First-principles data

[r2SCAN] Ag3Al2Au8 (space group Cmmm): V/N = 18.5 Å3/atom
[PBEsol] Zn2SnSe2S2 (space group P2): V/N = 23.2 Å3/atom
[PBEsol] GeNb3Si2Zr3 (space group P-62m): V/N = 17.9 Å3/atom
[LDA] Al4Ni (space group I4/mmm): V/N = 13.9 Å3/atom
[MACE-MPA-0 (machine-learned potential)] Al2NiTi (space group Cmcm): V/N = 14.5 Å3/atom
[PET-OMat-S (machine-learned potential)] CrRuV6 (space group P4/mmm): V/N = 13.1 Å3/atom
[PBEsol] Fr8HfTe8Zr (space group Amm2): V/N = 51.2 Å3/atom
[r2SCAN] tungsten diboride (space group C2/m): V/N = 9.1 Å3/atom; vs experimental value: WB2 (P6/mmm): volume 8.03 Å³/atom (diffraction)
[PBEsol] AlPd2 (space group Pnma): V/N = 14.1 Å3/atom
[r2SCAN] CoMnNi14Pd6Pt2 (space group Fmm2): V/N = 12.3 Å3/atom
[MS2] Cs3KAu4 (space group Im-3m): V/N = 36.8 Å3/atom
[HISS] Cu5Sn (space group R32): V/N = 13.5 Å3/atom
[r2SCAN] Cu2MgO14P4Zn (space group C2): V/N = 10.7 Å3/atom
[r2SCAN] AlLa4S2Sb (space group P2/m): V/N = 29.8 Å3/atom
[PBEsol] Ge4Hf3Mn4Rh4Zr (space group P-43m): V/N = 14.2 Å3/atom
[LDA] Al3GeSc2Si (space group Cm): V/N = 16.4 Å3/atom
[PBEsol] Au8In (space group I4/mmm): V/N = 17.4 Å3/atom
[r2SCAN] AgAuBr6Cs8 (space group Immm): V/N = 49.5 Å3/atom
[EAM (force field)] CoFe2Pt3 (space group Cmmm): V/N = 12.8 Å3/atom
[PET-OMat-S (machine-learned potential)] Ca4In3Mg (space group R-3m): V/N = 29.1 Å3/atom
[r2SCAN+D3(BJ)] Lu2O5Zr (space group Cmcm): V/N = 14.8 Å3/atom
[r2SCAN] Ag3Au3Cu2In6Ni (space group R3): V/N = 19.4 Å3/atom
[PBEsol] rock-salt silver monofluoride (space group Fm-3m): V/N = 14.5 Å3/atom; vs experimental value: volume 14.89 Å³/atom (diffraction)
[PET-MAD-S 1.6 (machine-learned potential)] SbZnZr4 (space group P4/mcc): V/N = 21.6 Å3/atom
[PET-OMat-S (machine-learned potential)] RhAu2Zn3 (space group P4/mmm): V/N = 15.4 Å3/atom
[SevenNet-0 (machine-learned potential)] SrPd2In (space group R-3m): V/N = 24.4 Å3/atom
[LDA] Ag2Pd (space group I4/mmm): V/N = 15.3 Å3/atom
[PBEsol] Al6AuHf2Ni2Pt3Zr4 (space group Cm): V/N = 16.9 Å3/atom
[PBEsol] Co2MoSi3Ti3 (space group Amm2): V/N = 13.3 Å3/atom
[PBEsol] BiFr9Sb2 (space group Immm): V/N = 50.0 Å3/atom
[PBEsol] In3AlGaP5 (space group C2221) (remark: doubtful: it relaxed to a cell whose proportions differ from the given one's by over 8%): V/N = 23.2 Å3/atom
[PBEsol] Fe2Ni3Pt2 (space group I4/mmm): V/N = 12.2 Å3/atom